Computed values

amorphous Al2O3 with 7.2 OH/nm², reaction Mo(cht)(CO)3 → Mo(cht)(CO)2* + CO (Mo(cht)(CO)3 = tricarbonyl(cycloheptatriene)molybdenum) at a full inhibitor layer of acetic acid (bound by AcOH + OH* → C2H3O2* + H2O; 5.4 per nm²), 1.11 nm² slab cell, gas phase at 10 Pa
functional: transition-state theory on optB88-vdW//r2SCAN+rVV10
remark: not checked against measurements; a surface atom is drawn up, over an unknown barrier; from a constrained structure, not a true saddle; one patch of a glass that a learned potential made; the final products' energy is unknown; the reference layer relaxed to a lower form; the slab has a lower form; with estimated vibrations
log10 of net reaction events per site per second at 150 °C, disregarding competing reactions: -36.7
log10 of net reaction events per site per second at 250 °C, disregarding competing reactions: -30.1
log10 of net reaction events per site per second at 350 °C, disregarding competing reactions: -25.6

the reaction C2H2* → 2 CH* on Si-terminated CoSi2(111)
functional: r2SCAN+rVV10//rev-vdW-DF2
remark: not checked against measurements
ΔE_rxn (species adsorbed separately): 1.72 eV

cubic diamond (carbon), substitutional tellurium, defect charge -1, 1 unpaired spin, with off-site relaxation of Te
functional: r²SCAN
Te–C distance (5th to 6th nearest C among the neighbors of Te and of its initial site): 2.17 Å
Te–C stretching force constant for the 5th to 6th nearest C among the neighbors of Te and of its initial site: 8.0 eV/Å²
distance r(Te–C) to the 7th nearest C (counting atoms neighbouring Te or its site before relaxation): 2.29 Å
Te–C bond-stretching force constant (7th closest C atom among the neighbours of Te and of its original site): 10.6 eV/Å²

gas-phase reaction MoOCl4 + C6H5OH → MoO(OC6H5)Cl3 + HCl, second reactant: a molecular model of a phenolic hydroxyl; surface modeled: an oxidised carbon mask, or a resist
functional: transition-state theory with Eckart tunneling on ωB97M-V//ωB97X-D3(BJ)
remark: not checked against measurements
log10 of the high-pressure-limit rate constant (cm³ molecule⁻¹ s⁻¹) at 100 °C: -17.3
log10 of the high-pressure-limit rate constant (cm³ molecule⁻¹ s⁻¹) at 200 °C: -16.9
log10 of the high-pressure-limit rate constant (cm³ molecule⁻¹ s⁻¹) at 300 °C: -16.7
log10 of the high-pressure-limit rate constant (cm³ molecule⁻¹ s⁻¹) at 400 °C: -16.5

clean W(110) surface, reaction Mo(CO)6 → Mo(CO)5* + CO* at a full inhibitor layer of acetylacetone (enol) (bound by Hacac → C5H7O2* + ½ H2; 2.7 per nm²), less one molecule per cell,, surface cell area 1.48 nm²
functional: r2SCAN+rVV10
reacting Mo···C separation at the transition state: 2.72 Å
reacting C···W separation at the transition state: 2.24 Å

amorphous In-Ga-Zn-O (In:Ga:Zn = 1:1:2), O atom (of a hydroxyl; neighbours Zn at 1.96 Å (which has 4 O), In at 2.13 Å (5 O); H at 0.979 Å; 0.98 Å from the defect) at interstitial H (charge +1; as a hydroxyl; nearest metals Zn at 2.3 Å, In at 2.5 Å, Zn at 2.6 Å, In at 2.7 Å and Zn at 3.2 Å)
functional: HSE06 on r2SCAN geometries
remark: such values missed their lab check; a learned potential made the glass; the sign means little, as η is near 1
¹⁷O quadrupole coupling constant (C_Q): -5.55 MHz
quadrupolar asymmetry parameter ηQ: 0.99

a-AlN, reaction Al-N + NH3 → Al-NH2 + H-N of one molecule with one Al-N bond, at one 2.06 Å bond picked for a low transition state, with the attacked Al bonded to 5 N, and the leaving N to 4 Al at angles of 99°, 116° and 137° to the bond, with the molecule beside it, before it reacts
functional: r2SCAN+rVV10
remark: a learned potential made the glass; other bonds change too
net Bader charge of the aluminum atom under attack: 2.43 e
atoms-in-molecules (AIM) net charge of the leaving nitrogen: -2.31 e
Bader charge of the nitrogen from the molecule: -1.52 e
Bader effective charge of the H atom that undergoes transfer: 0.46 e

fluorite-type PtAl2 [Fm-3m]
functional: RPBE//rev-vdW-DF2
ΔHf: -0.9 eV per atom
experiment: formation enthalpy -252 kJ/mol (quoted from the de Boer and Pretorius compilations)